First-principles data

| Formula | Space group | System | Theory | Remark | Result | measured |
|---|---|---|---|---|---|---|
| gallium nitride | - | Hf substitutional on Ga (HfGa), 1 of 18 replaced | DFT-HSE06 | - | calculated maximum bandgap in the neighbourhood of the Fermi energy 2.989 eV; calculated energy gap between occupied and unoccupied states 0.000 eV | undoped GaN (wurtzite, P63mc): band gap 3.4 eV (optical) |
| ordered Mg0.375Cd0.625Se | #6 | S substitutional on Se (SSe) (site 6 of 6), 1 of 16 replaced | B1WC | - | calculated maximum bandgap in the neighbourhood of the Fermi energy 2.182 eV; calculated energy gap between occupied and unoccupied states 2.182 eV | - |
| CdFeC2O6 | R-3 | - | PBEsol+U | - | calculated maximum bandgap in the neighbourhood of the Fermi energy 2.445 eV; calculated energy gap between occupied and unoccupied states 0.000 eV | - |
| Al7As5Sb2 | #119 | neutral O interstitial defect (O(i)), supercell size: 28 atoms | DFT-PBEsol | - | calculated maximum bandgap in the neighbourhood of the Fermi energy 0.513 eV; calculated energy gap between occupied and unoccupied states 0.513 eV | - |
| Ga4NP2As | #115 | S substitutional on As (SAs), 1 of 4 replaced | r²SCAN+D4 | - | calculated maximum bandgap in the neighbourhood of the Fermi energy 0.602 eV; calculated energy gap between occupied and unoccupied states 0.000 eV | - |
| indium vanadate-V | - | Zr substitutional on vanadium (Zr(V)), 1 of 4 replaced | DD-RSH-CAM | - | calculated maximum bandgap in the neighbourhood of the Fermi energy 2.747 eV; calculated energy gap between occupied and unoccupied states 2.747 eV; cell spin magnetic moment 1 μB; highest spin magnetic moment among all atomic sites 0.534 μB | - |
| MgHg2ZnS4 | #160 | Au substitutional on Zn (AuZn), 1 of 4 replaced | DFT-r2SCAN | doubtful: the moment doesn't fit the electron count, so bands are partly filled on this k-mesh | calculated maximum bandgap in the neighbourhood of the Fermi energy 0.699 eV; calculated energy gap between occupied and unoccupied states 0.000 eV | - |
| beta-UCdO4 | - | neutral O self-interstitial (O(i)), supercell size: 24 atoms | DFT-r2SCAN | - | calculated maximum bandgap in the neighbourhood of the Fermi energy 2.037 eV; calculated energy gap between occupied and unoccupied states 2.037 eV | - |
| TiV3O8 | Pm | neutral O vacancy (site 4 of 8), 24-atom cell | HISS | doubtful | calculated maximum bandgap in the neighbourhood of the Fermi energy 1.240 eV | - |
| B1 strontium oxide | - | W substitutional on Sr (WSr), 1 of 16 replaced | rev-vdW-DF2 | - | calculated maximum bandgap in the neighbourhood of the Fermi energy 2.393 eV; calculated energy gap between occupied and unoccupied states 0.000 eV | undoped SrO (Fm-3m): band gap 5.7 eV |
| Sn2Ge3SiN8 | Imm2 | - | DFT-HSE06 | - | calculated maximum bandgap in the neighbourhood of the Fermi energy 2.291 eV; calculated energy gap between occupied and unoccupied states 2.291 eV | - |
| wakefieldite (yttrium orthovanadate) | - | Se substitutional on vanadium (Se(V)), 1 of 6 replaced | DFT-HSE06 | - | calculated maximum bandgap in the neighbourhood of the Fermi energy 2.653 eV; calculated energy gap between occupied and unoccupied states 1.191 eV; cell spin magnetic moment 1 μB; highest spin magnetic moment among all atomic sites 0.178 μB | undoped YVO4 (I41/amd): band gap 3.8 eV |
| ordered Hg0.5Zn0.5Se | #156 | Cd substitutional on Zn (CdZn) (site 4 of 4), 1 of 12 replaced | DFT-HSE06 | - | calculated maximum bandgap in the neighbourhood of the Fermi energy 0.478 eV; calculated energy gap between occupied and unoccupied states 0.478 eV | - |
| BaYBSe4 | #11 | - | DFT-HSE06 | - | calculated maximum bandgap in the neighbourhood of the Fermi energy 2.256 eV; calculated energy gap between occupied and unoccupied states 2.256 eV | - |
| 2H-tin disulfide | - | Cr substitutional on Sn (CrSn), 1 of 9 replaced | LDA+U | doubtful: the moment doesn't fit the electron count, so bands are partly filled on this k-mesh | calculated maximum bandgap in the neighbourhood of the Fermi energy 0.896 eV; calculated energy gap between occupied and unoccupied states 0.000 eV | undoped SnS2 (2H polytype, hexagonal layered, P-3m1): band gap 2.25 eV (single crystal, 300 K, FTIR optical absorption) |
| arsenic pentasulfide | #15 | Se substitutional on S (SeS) (site 2 of 3), 1 of 20 replaced | HSE06+D3(BJ) | - | calculated maximum bandgap in the neighbourhood of the Fermi energy 2.084 eV; calculated energy gap between occupied and unoccupied states 2.084 eV | undoped As2S5 (amorphous): optical gap 2.2 eV (optical absorption edge) |
| BaCuPS4 | I-4 | Co substituting for Cu, 1 in 4 | DFT-HSE06 | doubtful | calculated maximum bandgap in the neighbourhood of the Fermi energy 1.958 eV | - |
| pyrite-type SiN2 | - | - | DD-PBE0 | - | calculated maximum bandgap in the neighbourhood of the Fermi energy 6.949 eV; calculated energy gap between occupied and unoccupied states 6.949 eV | - |
| strontium stannate | #74 | vanadium substitutional on Sn, 1 of 6 replaced | DD-RSH-CAM | doubtful | calculated maximum bandgap in the neighbourhood of the Fermi energy 5.511 eV | undoped SrSnO3 (perovskite, Pnma): optical gap 4.06 eV |
| Ga5AlN4P2 | #146 | neutral Al on the Ga site (AlGa) (next to 4 N), supercell size: 24 atoms | DFT-r2SCAN | - | calculated maximum bandgap in the neighbourhood of the Fermi energy 0.988 eV; calculated energy gap between occupied and unoccupied states 0.988 eV | - |
| RbAgI2 | #119 | neutral Ag self-interstitial (Ag(i)), supercell size: 36 atoms | DD-r²SCANH | - | calculated maximum bandgap in the neighbourhood of the Fermi energy 2.737 eV; highest spin magnetic moment among all atomic sites 0.186 μB | - |
| TiSi7C8 | #8 | - | DFT-HSE06 | - | calculated maximum bandgap in the neighbourhood of the Fermi energy 2.516 eV; calculated energy gap between occupied and unoccupied states 2.516 eV | - |
| clinopyroxene magnesium metagermanate | #15 | Mo substitutional on Ge (MoGe), 1 of 8 replaced | SOGGA11 | - | calculated maximum bandgap in the neighbourhood of the Fermi energy 2.461 eV; calculated energy gap between occupied and unoccupied states 0.432 eV | undoped MgGeO3 (Pbca): optical gap 5.68 eV (polycrystal, 295 K, diffuse reflectance) |
| CaGa2SiN4 | #121 | neutral missing Si atom (VSi), supercell size: 32 atoms | DFT-HSE06 | - | calculated maximum bandgap in the neighbourhood of the Fermi energy 1.258 eV; calculated energy gap between occupied and unoccupied states 1.258 eV; cell spin magnetic moment 4 μB; highest spin magnetic moment among all atomic sites 0.713 μB | - |
| Bi3InO6 | R-3 | - | evGW0@r²SCAN | - | calculated maximum bandgap in the neighbourhood of the Fermi energy 3.335 eV; calculated energy gap between occupied and unoccupied states 3.335 eV | - |
| SrS2 | C2/c | neutral S interstitial, 24-atom cell | DFT-HSE06 | - | calculated maximum bandgap in the neighbourhood of the Fermi energy 2.240 eV; calculated energy gap between occupied and unoccupied states 2.240 eV | SrS2 (C2/c): band gap 2.47 eV (nanostructure, diffuse reflectance) |
| Sc2C3N6 | #167 | - | DD-r²SCANH | - | calculated maximum bandgap in the neighbourhood of the Fermi energy 5.538 eV; calculated energy gap between occupied and unoccupied states 5.538 eV | - |
| In2SnSe3 | #11 | Cd substitutional on In (CdIn) (7-fold site), with 12.5% cadmium | DFT-HSE06 | - | calculated maximum bandgap in the neighbourhood of the Fermi energy 0.631 eV; calculated energy gap between occupied and unoccupied states 0.000 eV | - |
| barium pyrovanadate | #12 | - | r²SCAN+rVV10 | - | calculated maximum bandgap in the neighbourhood of the Fermi energy 3.655 eV; calculated energy gap between occupied and unoccupied states 3.655 eV | Ba2V2O7 (P-1): band gap 3.09 eV (powder, UV-visible absorption edge) |
| Mg4SnSiO8 | P3m1 | neutral O vacancy (site 3 of 4), 42-atom cell | GW (G0W0@r²SCAN) | - | calculated maximum bandgap in the neighbourhood of the Fermi energy 4.378 eV; calculated energy gap between occupied and unoccupied states 4.378 eV | - |
| NaAlP2Se6 | - | neutral missing Al atom (VAl) in a sheet, supercell size: 40 atoms | PBEsol+D3(BJ) | doubtful: the moment doesn't fit the electron count, so bands are partly filled on this k-mesh | calculated maximum bandgap in the neighbourhood of the Fermi energy 1.885 eV; calculated energy gap between occupied and unoccupied states 0.000 eV | - |
| Cd3HgTe4 | I-42m | - | r²SCAN+D3(BJ)-ATM | - | calculated maximum bandgap in the neighbourhood of the Fermi energy 0.762 eV; calculated energy gap between occupied and unoccupied states 0.762 eV | Cd0.75Hg0.25Te (alloy, F-43m): optical gap 1.03 eV (film, electrodeposited, annealed at 300 C, optical absorption) |